First-principles data

When NiTi2S2Se2 [Cm] is calculated with GFN1-xTB (tight binding) (remark: doubtful: it relaxed to a cell whose proportions differ from the given one's by over 8%), the bulk modulus B_0 is 62 GPa. When CdHgSTe [P3m1] is calculated with PBE+D3(BJ) (remark: doubtful), the arithmetic mean of the Voigt and Reuss shear moduli is 9.67 GPa, the VRH Young's modulus is 27.06 GPa, the elastic stiffness constant C11 is 57.50 GPa, the elastic stiffness constant C12 is 41.36 GPa, the elastic stiffness constant C13 is 32.56 GPa and the elastic stiffness constant C33 is 78.81 GPa. When Sn2Si3Ge5 [R3m] (-0.75% biaxial strain in the (11-20) plane) is calculated with GFN1-xTB (tight binding), the strain energy per atom is 1.043 meV/atom and the ⟨σ_∥⟩ (tension positive) is -0.875 GPa. We ran GGA-PBE on titanium arsenide [P63/mmc] (-1% (0001) biaxial strain) and found that its lattice constant a is 3.614 angstrom, its c lattice constant is 12.21 angstrom, its crystal density is 5.905 g/cc, its mean nearest-neighbour (NN) spacing is 2.559 angstrom, its minimum first-shell coordination distance d_min of As is 2.532 angstrom and its maximum distance from As to its first-shell neighbors is 2.640 angstrom. Experimentally, unstrained TiAs (P63/mmc) has a = 3.642, c = 12.092 Å (powder XRD). We ran DFT-LDA on Al4P3As [Amm2] and found that its electron band mass is 0.30 mₑ. We ran PBE+D3(BJ) on 1T-vanadium disulfide (in the unit cell of TaS2) and found that its mean Fermi velocity ⟨v_F⟩ is 1.839 10⁵ m/s and its maximum spin magnetic moment on a single atom is 0.954 Bohr magnetons. We ran GGA-PBEsol on MgZn3O4 [P-4m2] (+4.5% axial strain along [110] at fixed cross-section) and found that its uniaxial stress (tension positive) is 7.255 GPa. We ran DFT-LDA on Fe6ZnSi [P2/m] and found that its formation energy from the elements is -0.03 eV per atom. We ran PET-OMAD-S (machine-learned potential) on Pb3Ge5 [Cm] and found that its V/N is 27.8 Å³/atom. When Sn2Ga2Te5 [P-3m1] is calculated with rev-vdW-DF2, the formation energy from the elements is -0.21 eV per atom. We ran HSE06@PBE on thortveitite-type Mg2As2O7 [C2/m] (+1.6% uniaxial strain along [100], other dimensions held) and found that its calculated energy gap is 5.07 eV. We ran PBEsol0 on SiGe [Cm] (at 1 GPa) and found that its calculated energy gap is 1.60 eV. In experiments on Si0.5Ge0.5 (alloy, amorphous), the optical gap is 1.43 eV (film, hydrogenated a-Si,Ge:H, about 50 at.% Ge, magnetron sputtered, Tauc plot). We ran HSE on Zn3S2Se [P3m1] and found that its calculated direct band gap is 2.818 eV. When K4AgAuBi2 [C2/m] (-1% (100) biaxial strain) is calculated with GGA-PBEsol, the direction-averaged hole mass m_h (harmonic mean) is 1.194 mₑ, the strain energy per atom is 0.600 meV/atom and the ⟨σ_∥⟩ (tension positive) is -0.265 GPa. We ran PBE+D3(BJ) on AlNbSb2Cl2 [P2/m] and found that its Sb-site bond length averaged over the 3 nearest neighbours is 2.826 angstrom. When Hf3P2S3 [P-62m] is calculated with RPBE, the DOS within ~0.2 eV of E_F is 0.142 states/eV per atom.